{"formula": "PbO-type iron monotelluride", "xc": "BEEF-vdW", "theoretical E_g [eV]": 0.00}
{"formula": "WCeO₄Cl", "sg": "Pc", "xc": "r2SCAN+rVV10, corrected for spin-orbit coupling", "theoretical E_g [eV]": 0.64}
{"formula": "monoclinic double perovskite strontium yttrium niobate", "xc": "r2SCANh", "theoretical E_g [eV]": 4.72, "measured": "band gap 3.9 eV (powder, diffuse reflectance)"}
{"formula": "ZrGeTe₄", "sg": "Cmc2₁", "case": "on the r2SCAN+rVV10 structure", "xc": "mTASK", "theoretical E_g [eV]": 0.85, "measured": "band gap 0.5 eV (photoresponse onset)"}
{"formula": "monoclinic samarium(III) oxide", "case": "on the r2SCAN structure", "xc": "HISS", "remark": "4f levels left out", "theoretical E_g [eV]": 6.00, "measured": "Sm2O3 (B-form, C2/m): optical gap 5.04 eV (film, 298 K, UV absorption edge)"}
{"formula": "LiF (lithium fluoride)", "xc": "SCAN", "theoretical E_g [eV]": 10.30, "measured": "band gap 13.6 eV (direct)"}
{"formula": "CdBiO₂Cl", "sg": "P2₁/m", "case": "on the r2SCAN+rVV10 structure", "xc": "r2SCANh", "theoretical E_g [eV]": 4.18}
{"formula": "ZnHoCsTe₃", "sg": "Cmcm", "xc": "HSE06", "remark": "4f levels left out", "theoretical E_g [eV]": 2.16, "measured": "band gap 2.12 eV (orthorhombic, approximate)"}